First-principles data

Crystal  Space group  System  Theory  Remark  Result  experiment
Ga$_2$GeSi$_2$As$_2$Se$_2$  P2$_1$  -  r2SCANh  -  mean atomic volume 23.0 A^3/atom  -
Mg4AuV3O12  I-42d  -  DFT-HSE06  -  calculated direct gap E$_g$^dir 3.09 eV; D$_{calc}$ 4.60 g cm⁻³; signed distance to the hull of all other phases (positive above) 88 meV/atom  -
MgAgSb  F-43m  (311) surface  DFT-r2SCAN  -  surface energy per unit area 0.75 J m-2  -
Na$_2$ZnSn$_4$Ge(103) surface  I$\bar{4}$2d  -  DFT-r2SCAN  -  surface energy per unit area 0.55 J m-2  -
KNaTlBi  F$\bar{4}$3m  -  r2SCAN+rVV10  -  net magnetization 0.00 μB/atom  -
PON  P41  -  DFT-r2SCAN  -  D$_{calc}$ 2.75 g cm⁻³; signed distance to the hull of all other phases (positive above) 15 meV/atom; cohesive energy (E$_{coh}$) 4.94 eV atom⁻¹  -
NaIO3  R3c  (0001) surface  DFT-r2SCAN  -  surface energy per unit area 0.29 J m-2  -
Na3Ba2NbP4  Cmc21  -  DFT-HSE06  -  calculated direct gap E$_g$^dir 1.90 eV; D$_{calc}$ 3.27 g cm⁻³  -
YGaTe$_2$  R$\bar{3}$m  -  r2SCAN+rVV10  -  G 26 GPa; Young modulus 63 GPa  -
InSbO$_3$  Pnma  -  r2SCAN+rVV10  -  mean atomic volume 13.3 A^3/atom  -
BaOs$_2$Si$_2$  Pnma  -  DFT-r2SCAN  -  enthalpy of formation -0.17 eV atom⁻¹  -
B2 ruthenium aluminide  -  -  r2SCAN, from the optical spectrum  -  ħω_p (Drude) 8.02 eV  -
HfCdAl$_{38}$Sb$_{40}$  P$\bar{4}$2m  -  r2SCAN+rVV10  the magnetic order is undecided  largest local moment 0.28 μ_B; magnetisation μ$_{0M}$ 0.00 T; absolute value of the spin polarization at E$_F$ 30 %; ferromagnetic stabilization energy relative to the lowest competing magnetic order 1.3 meV per magnetic atom  -
Ca4Ti2Ta3N9  P2/m  -  DFT-r2SCAN  -  bulk modulus K 215 GPa  -
TiRu$_3$O$_8$  Immm  -  DFT-r2SCAN  -  bulk modulus K 255 GPa  -
Cd$_2$Si$_3$Se$_7$S  Cm  -  DFT-r2SCAN  -  G 8 GPa; Young modulus 22 GPa  -
lead telluride (PbTe)  P6$_3$/mmc  temperature: 300, bands: hse06, carriers: holes, doping: 19  perturbation theory (r2SCAN)  -  high-frequency dielectric constant ε$_∞$ used in the AMSET calculation 21.1  -
dimolybdenum boride (Mo$_2$B)  Fddd  (112) surface  DFT-r2SCAN  -  surface energy per unit area 3.26 J m-2  -
TbMo5ReSe2S6  P1  -  DFT-r2SCAN  -  D$_{calc}$ 6.68 g cm⁻³  -
413 MAX phase AlTi$_4$N$_3$(10$\bar{1}$0) surface  -  -  DFT-PBEsol  -  surface energy per unit area 2.01 J m-2  -
Cu$_6$Mn$_2$S$_5$  Cc  temperature: 300  Boltzmann equation in r2SCAN  -  mean fractional phonon linewidth ⟨Γ/ω⟩ at T = 300 K from r²SCAN 5.9 %; r2SCAN coherence fraction κ$_C$/(κ$_P$ + κ$_C$) at 300 K 29 %  -
Bi2O3  Pnma  -  r2SCANh  -  mean atomic volume 16.6 A^3/atom  Bi2O3 (P-421c): volume = 16.91 Å³/atom (diffraction)
ScB$_4$  P4/mbm  start: r²SCAN  G0W0@r2SCAN  -  G0W0 quasiparticle lifetime of electrons 2 eV above the Fermi level 8.2 fs; λ$_{IMFP}$ of electrons at an energy of 2 eV (G0W0) 2.1 nm; quasihole lifetime at 2 eV from one-shot GW 16.9 fs; G0W0 hole inelastic mean free path at 2 eV 5.8 nm; λ$_{IMFP}$ of electrons at an energy of 5 eV (G0W0) 0.5 nm  -
Sc$_6$Al$_2$N  Fm$\bar{3}$m  -  DFT-r2SCAN  -  mean atomic volume 19.4 A^3/atom  -
Zn$_2$Sn$_5$As$_8$  P$\bar{4}$2m  -  r2SCAN+rVV10  -  D$_{calc}$ 5.60 g cm⁻³; cohesive energy (E$_{coh}$) 3.17 eV atom⁻¹  -
TbReCo  Cmcm  -  r2SCAN, at 300 K with vibrations  -  r2SCAN volume at 300 K including vibrational effects 17.40 A^3/atom  -
Tl2Ba2Mg11Sb2F34  P-1  -  Boltzmann equation in r2SCAN  -  ratio of coherence conductivity κ$_c$ to total lattice thermal conductivity κ$_L$ at 300 K (BTE with the r2SCAN functional) 73.00 %; κ$_{ph}$ anisotropy ratio (max/min, 300 K, r2SCAN-BTE) 1.37; minimum over directions of the lattice thermal conductivity κ$_l$ at 300 K from r2SCAN Boltzmann transport 0.82 W m-1 K-1; mean fractional phonon linewidth ⟨Γ/ω⟩ at T = 300 K from r²SCAN 6.8 %; BTE-calculated mean phonon thermal conductivity κ$_{ph}$ at 300 K using the r²SCAN functional 0.98 W m-1 K-1  -
CuAu-ordered copper aluminum diselenide  P$\bar{4}$m2  -  r2SCAN+rVV10  -  D$_{calc}$ 4.84 g cm⁻³; signed distance to the hull of all other phases (positive above) 12 meV/atom; cohesive energy (E$_{coh}$) 4.04 eV atom⁻¹  CuAlSe2 (chalcopyrite, I-42d): density = 4.7 g/cm³
LuCuCdZnTe$_4$  R3m  carriers: electrons  DFT-HSE06  -  effective mass m* of electrons along the axis of smallest mass from the HSE06 hybrid functional 0.33 mₑ; maximum eigenvalue of the electron effective mass tensor at the HSE06 level 5.14 mₑ; assured electron DOS mass m$_{de}$ calculated with the HSE06 hybrid functional 1.83 mₑ; electron complexity factor (HSE06) 7.3; assured N$_v$*K* for electrons (HSE06) 7.3; minimum vertical separation between the two lowest conduction bands near the CBM (HSE06) 1.18 eV  -
Mn$_6$WO$_{12}$  R$\bar{3}$  -  DFT-HSE06  -  calculated direct gap E$_g$^dir 2.42 eV  -
ZnBeMn2Ga4Mo3O16  P3m1  (0001) surface  DFT-r2SCAN  may be polar  surface energy per unit area 1.06 J m-2  -
Ba$_6$HfTe$_4$S$_6$(11$\bar{2}$0) surface  P$\bar{3}$  -  r2SCAN+rVV10  -  surface energy per unit area 0.50 J m-2  -